First-principles data

formula; symmetry; experiment; method; remark; volume [A^3/atom]
smithsonite (zinc carbonate); R-3c; volume = 9.39 Å³/atom (diffraction); PBEsol; -; 9
tin (Sn); P63/mmc; Sn (I41/amd): volume = 27.05 Å³/atom (diffraction); PBE; -; 37
AlB2-type yttrium diboride; -; volume = 12.12 Å³/atom (diffraction); r²SCAN; -; 12
ordered RbTa0.5Nb0.5O3; I4mm; -; PBE; -; 17
lithium tetraselenophosphate (Li3PSe4); I-42m; -; PBE; -; 24
intermetallic MnFeNi2; Pmmm; -; MACE-MPA-0 (machine-learned potential); doubtful: it relaxed to a cell whose proportions differ from the given one's by over 8%; 12
InAlAsSb; P3m1; -; PBEsol; -; 28
intermetallic CoPd; Pmmn; -; PBEsol; -; 13